DFT results

M08-SO run on Na3AuTe2 (I4132) finished: computed lowest direct bandgap = 4.176 eV
PBEsol run on Ti3SnO8 (#3), uniaxial [100] strain of +1.5% finished: hole eff. mass (directional harmonic avg.) = 2.171 m0, strain energy = 1.264 meV per atom, σ_uniaxial (tensile > 0) = 2.733 GPa
r²SCAN run on CdTl4P4Se (#160) finished: formation energy = 0.0 eV/atom
r²SCAN run on RbCaH3 (Pm-3m), +0.8% biaxial strain in the (001) plane finished: atomic volume = 19 Å³/atom [lab value: unstrained RbCaH3 (Pm-3m): volume = 18.80 Å³/atom (diffraction)]
rVV10 run on germanium diselenide (GeSe2) (#122), (001) plane strained biaxially by +2.4%, remaining dimensions unchanged (remark: doubtful: it relaxed to a cell whose proportions differ from the given one's by over 8%) finished: hole eff. mass (directional harmonic avg.) = 0.366 m0, strain energy = 3.768 meV per atom, ⟨σ∥⟩ (tension positive) = 0.854 GPa
SCAN run on TiMnIrSn (#216) finished: atomic volume = 15 Å³/atom
rev-vdW-DF2 run on PbH4 (C2/c), at 1 GPa finished: computed E_gap = 3.5 eV
GAM run on C6H8N2O2 (#14), under an applied pressure of 1.5 GPa finished: computed lowest direct bandgap = 2.320 eV